* Pt₂Al₃ (space group P3̄m1, #164): DFT-LDA DOS near E_F (about ±0.2 eV) 0.170 states/eV per atom
* CuBr-IV, +2.25% (001) biaxial strain: PBE+D3(BJ) (remark: doubtful: the cell may not be fully relaxed; without LO-TO splitting) highest phonon wavenumber at q = 0 (without LO–TO splitting) 167 cm-1 [experiment: unstrained CuBr (F-43m): highest zone-centre phonon 135 cm⁻¹ (77 K, inelastic neutron scattering)]
* CdZnGe₂O₆ (space group R3, #146): SevenNet-l3i5 (machine-learned potential) bulk elastic modulus 110 GPa
* HgZn₇Te₈ (space group Pm, #6), +1.5% (010) biaxial strain: r2SCAN meta-GGA effective mass of electrons 0.09 m₀
* Sr2TiRuO6 (space group I4/m): GGA-PBE lattice parameter along the a axis 5.561 Å, lattice constant c 7.907 Å, ρ 5.708 g/cc, mean NN distance 2.105 Å, distance from oxygen to the closest atom in its first coordination shell 1.963 Å, maximum first-shell O–neighbour separation r_max 1.988 Å
* InGaCdO₄ (space group R3m, #160): GGA-PBEsol lowest q = 0 optical phonon frequency ν_opt (minus sign if imaginary) 64.53 cm-1
* SnGe (space group Imm2, #44), uniaxial strain ∥ [010]: -2%: r2SCAN meta-GGA atomic volume 28.5 Å³/atom
* filled skutterudite LaOs4P12 (space group Im-3): GGA-PBE (remark: doubtful: it includes the strain energy of another functional's geometry) E_form -0.64 eV/atom
* zincblende CdS, (110)-plane biaxial strain: +1.5%, cell clamped out of plane: PBE0 calculated electronic band gap 2.50 eV [experiment: unstrained CdS (sphalerite, F-43m): band gap 2.4 eV]
* BaSrTi₂O₆ (space group Amm2, #38), (001)-plane biaxial strain: +2.4%, cell clamped out of plane: GGA-PBEsol calculated electronic band gap 2.12 eV [experiment: Ba0.5Sr0.5TiO3 (alloy, Pm-3m): optical gap 3.05 eV (film, spin-coated at 5500 rpm on Si, annealed at 850 C, Tauc plot from reflectance)]
* HfSiC₂ (space group P6₃mc, #186): GGA-PBEsol atomic volume 13.0 Å³/atom
* RbLaSn₂O₆ (space group P4/mmm, #123): MACE-MPA-0 (machine-learned potential) atomic volume 14.0 Å³/atom
* Ru₂PtNi (space group P2/m, #10): MACE-MPA-0 (machine-learned potential) (remark: without LO-TO splitting) highest phonon wavenumber at q = 0 (without LO–TO splitting) 188 cm-1
* WMoSe₄, ultrathin sheet, uniaxial strain ε_yy = -0.75%, y in-plane and ⊥ shortest lattice vector: HSE06@PBE IP 5.32 eV
* La₂TiNiS₆ (space group Fm3̄m, #225): SevenNet-l3i5 (machine-learned potential) atomic volume 20.3 Å³/atom
* W2Se3S, sheet: GGA-PBE (remark: doubtful) electron affinity (EA) 3.78 eV
* ferroelectric orthorhombic HfO₂: GGA-PBEsol (remark: doubtful: it includes the strain energy of another functional's geometry) E_form -3.54 eV/atom [experiment: HfO2 (monoclinic, P21/c): formation enthalpy -1144.7 kJ/mol (298 K)]
* cubic SrTiO₃, uniaxial strain ∥ [110]: +2%: GGA-PBEsol atomic volume 12.0 Å³/atom [experiment: unstrained SrTiO3 (Pm-3m): volume 11.85 Å³/atom (diffraction)]
* TaRhIr2 (space group P4/mmm): SevenNet-0 (machine-learned potential) E_form -0.68 eV/atom
* Pt4CoAl3 (space group P3m1): GGA-PBE (remark: doubtful: it includes the strain energy of another functional's geometry) E_form -0.52 eV/atom
* Ga₃Al₄P₄As₃ (space group R3m, #160): GFN1-xTB (tight binding) lowest q = 0 optical phonon frequency ν_opt (minus sign if imaginary) 35.39 cm-1
* Pb₂ZrTiO₆ (space group Pmm2, #25), +1% (100) biaxial strain: DFT-LDA energy relative to the unstrained structure 1.784 meV per atom, average in-plane normal stress (+ tensile, − compressive) 2.087 GPa
* CdPbSe₂ (space group P4mm, #99): DFT-LDA DOS near E_F (about ±0.2 eV) 0.170 states/eV per atom, average Fermi velocity 5.941 10⁵ m/s
* Bi₃SbTe₆ (space group R3m, #160): SevenNet-0+D3(BJ) (machine-learned potential) E_form -0.23 eV/atom
* CdTeMoO₆ (space group P4̄2₁m, #113): r²SCAN+rVV10 calculated electronic band gap 3.41 eV [experiment: band gap 3.59 eV (tetragonal)]
* Mg₇Ti (space group P6̄m2, #187), (0001)-plane biaxial strain: +1.5%, cell clamped out of plane: AM05 DOS near E_F (about ±0.2 eV) 0.678 states/eV per atom, spin polarization P close to the Fermi level 8.00 %, maximum spin magnetic moment on a single atom 1.217 μ_B
* Sn3SSe5, sheet: GGA-PBE mean NN distance 2.696 Å, geometric thickness (center to center of the outermost atoms) 3.240 Å, lattice parameter along the a axis 3.844 Å, cell parameter along the b axis 19.94 Å, avg. NN distance at the Sn site (6 neighbors) 2.720 Å
* MnO2 (space group I4/m), no spin: GGA-PBE E − E_FM (FM-initialized reference) 824.5 meV per Mn atom
* wurtzite AlAs, +1.2% (101̄0) biaxial strain: GFN1-xTB (tight binding) energy relative to the unstrained structure 2.286 meV per atom, average in-plane normal stress (+ tensile, − compressive) 1.392 GPa
* In₂Ga₂SbAs₃ (space group R3m, #160): DFT-LDA (remark: doubtful: it includes the strain energy of another functional's geometry) E_form -0.14 eV/atom
* Li2CaSiO4 (space group P3121), +2.4% uniaxial strain along [0001]: GGA-PBEsol atomic volume 10.7 Å³/atom [experiment: unstrained Li2CaSiO4 (I-42m): volume 10.33 Å³/atom (diffraction)]
* Ni₂In₃ (space group P3̄m1, #164), +2% (0001) biaxial strain: GGA-PBEsol DOS near E_F (about ±0.2 eV) 0.363 states/eV per atom, average in-plane normal stress (+ tensile, − compressive) 3.819 GPa